- Sb₃GaSe₄Te₂, two-dimensional crystal, strained +0.5% along both in-plane axes: DFT (PBE) (remark: doubtful: the k-points may have missed a band edge, or a crossing of bands) ionisation energy 5.08 eV
- PtTaRu₂ [Fm3̄m, No. 225]: SCAN average volume per atom 14.9 Å3/atom
- Ba2BiTaO6 [R-3]: r2SCAN meta-GGA average volume per atom 15.8 Å3/atom
- ScTaSbP [P-6m2]: DFT (PBEsol) cell parameter a 3.724 angstrom, c lattice constant 26.06 angstrom, mass per unit volume 8.036 g cm⁻³, average nearest-neighbor distance ⟨dNN⟩ 2.609 angstrom, d_min(Sc–first shell) 2.583 angstrom, distance from Sc to its farthest first-shell neighbor 2.589 angstrom
- VOCl (vanadium oxymonochloride), two-dimensional crystal, strained +1.2% along both in-plane axes: SevenNet-l3i5 (machine-learned potential) energy relative to the unstrained structure 2.424 meV per atom, average in-plane stress (tensile positive) 1.476 N/m
- CoNi2Cu2 [R-3m], -1% biaxial strain in the (0001) plane: DFT (PBEsol) εzz (z normal to the (0001) plane) 0.635 %
- SnPbGe₂ [Pmm2, No. 25]: DFT (PBE) D(E) averaged from about 0.2 eV below to about 0.2 eV above EF 0.203 states/eV per atom
- Mo₂S₂SeTe [P3m1, No. 156]: optB86b-vdW calculated energy gap 0.00 eV
- Mg₅Zn₂O₇ [R3̄m, No. 166], uniaxially strained by -2.25% along [112̄0], zero transverse strain: rigid-ion Morse (force field) energy relative to the unstrained structure 4.962 meV per atom, σ (uniaxial, tension positive) -7.728 GPa
- Ge5C3 [P3m1]: rSCAN calculated energy gap 0.00 eV
- RbKTiCl6 [F-43m]: r2SCAN meta-GGA calculated minimum direct energy gap 2.569 eV
- InGaSSe [P3̄m1, No. 164], +3.6% equibiaxial strain in (0001): PBE+D3(BJ) cell parameter a 3.936 angstrom, c lattice constant 15.76 angstrom, mass per unit volume 4.642 g cm⁻³, average nearest-neighbor distance ⟨dNN⟩ 2.544 angstrom, d_min(In–first shell) 2.631 angstrom, distance from In to its farthest first-shell neighbor 2.637 angstrom
- AuPb2 [I4/mcm]: SevenNet-l3i5 (machine-learned potential) average volume per atom 27.0 Å3/atom; vs experiment: volume 25.13 Å³/atom (diffraction)
- PtNiSi2 [Pmc21], -3.6% uniaxial strain along [010], other dimensions held: PET-OMAD-S (machine-learned potential) energy relative to the unstrained structure 15.07 meV per atom, σ (uniaxial, tension positive) -10.49 GPa
- hexagonal Na3P [P63/mmc]: SevenNet-0 (machine-learned potential) wavenumber of the lowest-lying optical phonon at the Brillouin zone centre (negative if imaginary) 84.49 cm⁻¹
- RuCo₃Si₈ [R3̄m, No. 166]: PET-OMat-S (machine-learned potential) stiffness matrix element C44 68.67 GPa, νH 0.331, longitudinal wave speed cL in a polycrystal 6.792 km s⁻¹, aggregate shear-wave velocity VS 3.412 km s⁻¹, θD from the mean sound velocity 479.3 K
- IrCoAl₂ [P2₁, No. 4]: HSE06 hybrid DFT net magnetic moment μ 0.50 μB/atom
- InGa₂AlO₆ [R3, No. 146], uniaxially strained by -4.5% along [11̄00]: r2SCAN meta-GGA calculated energy gap 3.03 eV
- PdNiGeSi [Pm, No. 6]: DFT-LDA D(E) averaged from about 0.4 eV below to about 0.4 eV above EF 0.292 states/eV per atom
- Al₂S₃ (dialuminum trisulfide) [Cc, No. 9]: PET-OMat-S+D3(BJ) (machine-learned potential) formation energy -1.15 eV atom⁻¹; vs experiment: Al2S3 (P61): formation enthalpy -724 kJ/mol (single crystal, 298 K)
- HfZr₂Se₆ [P3̄m1, No. 164]: DFT-LDA (remark: doubtful) D(E) averaged from about 0.2 eV below to about 0.2 eV above EF 0.275 states/eV per atom
- baddeleyite-type hafnium(IV) oxide: DFT (PBEsol) E − E(Pbca) -9.43 meV per atom
- LiCu₂ [P6/mmm, No. 191]: PBE+SOC D(E) averaged from about 0.2 eV below to about 0.2 eV above EF 0.279 states/eV per atom, ⟨vF⟩ 9.873 10⁵ m/s
- RbZrBr₃ [P6₃/mmc, No. 194], [11̄00], [112̄0] shear strain component = +4.5%: DFT (PBEsol) D(E) averaged from about 0.2 eV below to about 0.2 eV above EF 0.469 states/eV per atom, energy relative to the unstrained structure 0.915 meV per atom, τ 0.239 GPa